Sc4SnSe3 in I4/mmm by PBEsol => volume per atom 21 Å³/atom
Ba4 O1 Sb2 in Pcca by r2SCAN => volume per atom 39 Å³/atom; vs measured: Ba4 O1 Sb2 (I4/mmm): volume = 33.55 Å³/atom (diffraction)
ScHfW3C5 in P3m1 by r2SCAN => volume per atom 11 Å³/atom
O2 Te1 Zr2 in P-3m1 by r2SCAN => volume per atom 17 Å³/atom
N3 Sb12 Sn1 Ti1 Zr19 in P1 by r2SCAN => volume per atom 21 Å³/atom
Ge4 Ir3 Na4 Ru1 in P-42m by r2SCANh => volume per atom 20 Å³/atom
Ba1 O5 Sn2 in C2/c by HSE06 => volume per atom 17 Å³/atom
pentatungsten trisilicide in P4/nmm by r2SCAN => volume per atom 14 Å³/atom
Ni12 P7 Sc2 in P-6 by r2SCAN => volume per atom 12 Å³/atom; vs measured: volume = 12.20 Å³/atom (295 K, diffraction)
Al1 Cs4 In3 P8 Si2 in P222 by r2SCAN+rVV10 => volume per atom 28 Å³/atom
B1 Co6 Sn2 in Fm-3m by r2SCAN => volume per atom 12 Å³/atom
manganese metagermanate ilmenite by r2SCAN+U+rVV10 => volume per atom 10 Å³/atom; vs measured: MnGeO3 (Pbca): volume = 12.07 Å³/atom (diffraction)
Al5 P3 Te3 in P63 by r2SCAN => volume per atom 29 Å³/atom
BaTa2S4 in Pbcm by r2SCAN+rVV10 => volume per atom 22 Å³/atom
PbHf2O5 in P-1 by r2SCAN => volume per atom 14 Å³/atom
Sr2GeSiP4 in I-4 by HSEsol => volume per atom 23 Å³/atom
Ga1 S4 Se4 Zr4 in F-43m by r2SCAN => volume per atom 24 Å³/atom
samarium triiodide in Cmcm by r2SCAN+rVV10 => volume per atom 37 Å³/atom
gallium selenate in R-3 by r2SCAN => volume per atom 14 Å³/atom
NiMnF4 in P21/c by r2SCAN+U => volume per atom 11 Å³/atom
As1 Br1 Zn2 in Pna21 by r2SCAN+rVV10 => volume per atom 24 Å³/atom
Al1 Fe9 in P4/nmm by r2SCAN => volume per atom 12 Å³/atom
LaAgOTe in P4/nmm by r2SCAN => volume per atom 22 Å³/atom
ordered Ba0.5Sr0.5O in R-3m by r2SCAN+rVV10 => volume per atom 19 Å³/atom